Simulation summary

According to optB88-vdW, an isolated sheet of SnZrS4 has an ionization potential of 6.56 eV.
At the DFT (LDA) level, Zr3MoN4 in Cmmm shows a calculated band gap of 0.00 eV.
At the DFT (PBEsol) level, V3TaNb2C6 in P-6 (sheared by +1.2% between the [11-20] and [1-100] axes) shows a density of states within about 0.4 eV of the Fermi level of 0.526 states/eV per atom, an energy relative to the unstrained cell of 0.308 meV/atom and a shear stress of 0.756 GPa.
According to DFT (PBEsol), hcp indium metal in P63/mmc has a calculated band gap of 0.00 eV. Experimentally, In (I4/mmm) has a band gap of 0 eV (a metal, no gap).
At the r2SCAN+rVV10 level, ordered Sn0.75Ge0.25Se in Pm shows a volume of 26.3 Å³ per atom.
At the revPBE+D3(BJ) level, cubic mercuric telluride in F-43m ([001] axis strained uniaxially by +0.8%) (remark: without LO-TO splitting) shows a highest zone-center phonon frequency of 116 cm⁻¹. Measurements on HgTe (zinc blende, F-43m) find a highest zone-centre phonon of 116 cm⁻¹ (film, 1.5 K, resonant Raman scattering).
At the PET-OMAD-S+D3(BJ) (machine-learned potential) level, TiSn3S5Se3 in P3m1 shows a bulk modulus of 46 GPa.
At the HSEsol level, ordered LaGa0.5Al0.5O3 in R-3 shows a calculated smallest direct gap of 5.972 eV.
According to DFT (PBE), Mn3FeGe4 in R3 (at 4 GPa) has a lattice constant a of 6.655 Å, a lattice constant c of 8.118 Å, a density of 8.177 g/cm³, a mean distance to the nearest neighbour of 2.393 Å, a shortest distance from Mn to its first shell of neighbours of 2.403 Å and a longest distance from Mn to its first shell of neighbours of 2.899 Å.
At the DFT (PBEsol) level, Cd4S2TeSe in Pmm2 (Pm order with 62% unlike pairs) shows a volume of 27.8 Å³ per atom.
According to HSE03, an isolated sheet of GaSb (gallium(III) antimonide) has a calculated band gap of 0.00 eV.
According to SevenNet-0 (machine-learned potential), NaLa2FeO6 in R-3 (+2% biaxial strain in the (11-20) plane, other dimensions held) has an energy relative to the unstrained cell of 4.617 meV/atom and a mean in-plane stress, positive in tension of 2.777 GPa.
According to SCAN, RhPd in P4/mmm (-3.6% uniaxial strain along [110]) has a density of states within about 0.2 eV of the Fermi level of 1.707 states/eV per atom, a mean Fermi velocity of 3.622 10⁵ m/s, an energy relative to the unstrained cell of 11.76 meV/atom and a uniaxial stress, positive in tension of -6.588 GPa.
At the DFT (PBE) level, AuSn8Sb in C222 shows a density of states within about 0.2 eV of the Fermi level of 0.498 states/eV per atom.
According to RPBE, CoRuSn4 in P4/mmm has a volume of 21.6 Å³ per atom.
According to vdW-DF2, Mg2NiCd2Zn in F222 ([100] axis strained uniaxially by -1%) has a density of states within about 0.4 eV of the Fermi level of 0.345 states/eV per atom, an energy relative to the unstrained cell of 0.494 meV/atom and a uniaxial stress, positive in tension of -0.706 GPa.